## cubic Zr15WN16 (100) [No. 229]
RPBE results
remark: on the Zr7WN8 side of (100), next to N and Zr
Ea(N2(g) dissociative adsorption, RPBE): 2.36 eV
RPBE activation energy for N2* dissociation: 3.29 eV
ETS for N2 dissociation in RPBE: 2.36 eV

## rhombohedral SnGeO3 [No. 148]
r²SCAN+rVV10 results
mean atomic volume: 15 Å3/atom

## NbRh4Ga3 [P21/m], (001) surface
RPBE results
RPBE ΔE_ads(*H): -0.06 eV

## trigonal CaAl2C2 [No. 164]
r2SCAN meta-GGA results
K0: 132 GPa

## orthorhombic TiNb2WMoTc2 [No. 62]
r2SCAN meta-GGA results
D_calc: 10.60 g/cc
E_compound − E_competing phases: -11 meV atom⁻¹
E_coh: 6.59 eV/atom
D(EF): 0.32 per eV per atom

## tetragonal Gd3Si6N11 [No. 100]
an estimate of Ce³⁺'s light (PBEsol ΔSCF and a learned potential's force constants) results
estimated Stokes shift for trivalent cerium: 0.33 eV
estimated bandwidth of each component of the Ce³⁺ emission doublet at 300 K: 255 meV

## monoclinic CsBa6Ru2Ir3O18 [No. 12]
r²SCAN+rVV10 results
heat of formation: -2.0 eV/atom

## orthorhombic ThBi2 [No. 62]
r²SCAN+rVV10 results
average vacancy-set energy: 1.43 eV

## alpha-quartz GeO2 (0001)
r2SCAN meta-GGA results
IP: 8.7 eV

## Rb3La2V3O12 [C2/c]
r2SCAN meta-GGA results
shear modulus G: 25 GPa
Young modulus: 63 GPa

## Zr3Pt3Sb4 [I-43d]
r2SCAN meta-GGA results
heat of formation: -0.9 eV/atom

## orthorhombic ScC (010) [No. 62]
r2SCAN meta-GGA results
surface formation energy: 2.1 J/m²

## monoclinic Zn5BeGa2Al10O24 [No. 5]
derived from a search for surface states (r²SCAN) results
bulk bandgap retention at the surface with a semilocal functional: 86 %

## Ni5Si4 [P21/m], (20-1) surface, no spin
r2SCAN meta-GGA results
surface formation energy: 1.9 J/m²

## monoclinic Rb4Nb9O16 [No. 8], ion: Rb, by: vacancy, directions: 1
a learned potential (on structures that it relaxed and DFT didn't) results
MLIP migration energy for vacancy-mediated Rb diffusion along the most favorable pathway: 0.91 eV

## cubic Sc3AsS3 [No. 221]
r²SCAN+rVV10 results
mean atomic volume: 21 Å3/atom

## rhombohedral Ni3InSnSe2 [No. 166]
r2SCAN meta-GGA results
heat of formation: -0.3 eV/atom

## orthorhombic Y6Ge4SiTe [No. 63]
r2SCAN meta-GGA results
heat of formation: -1.1 eV/atom

## Si3C3H4 [Imm2]
r²SCANh results
heat of formation: -0.2 eV/atom

## triclinic Ag8In8AsTe7S7At [No. 1]
r2SCAN meta-GGA results
calculated band gap Eg: 0.6 eV

## NiPt2P6 [Pbca]
r2SCAN meta-GGA results
K0: 175 GPa

## triclinic SbTe2F6 [No. 2]
G₀W₀@r²SCAN (with r²SCAN's spin-orbit coupling added) results
calculated G0W0+SOC direct band gap: 2.58 eV
calculated minimum direct gap minus fundamental gap from G0W0 with spin-orbit coupling: 0.30 eV

## Co5Ge2Bi [P63/mmc]
r²SCAN+rVV10 results
heat of formation: 0.1 eV/atom

## orthorhombic MgInO(PO4) [No. 58]
HSE06 hybrid DFT results
calculated smallest valence-to-conduction band separation at the same k-point: 4.53 eV
calculated band gap including spin-orbit coupling: 4.38 eV